Task: estimate the DFT-r2SCAN result for Ir2Sc2B (Pmmm).
Answer: computed bandgap 0.00 eV

In the lab, Mn3Pt (cubic L1_2, Pm-3m) shows a band gap of 0 eV (metallic, no gap).
Task: estimate the DFT-r2SCAN result for Mn3Pt (P63/mmc).
Answer: computed bandgap 0.00 eV

Q: What does DFT-r2SCAN give for Ti3InN3 (P4/nmm)?
A: The computed bandgap is 0.00 eV.

Task: estimate the DFT-HSE06 result for Al6TeO12 (R-3).
Answer: computed bandgap 5.09 eV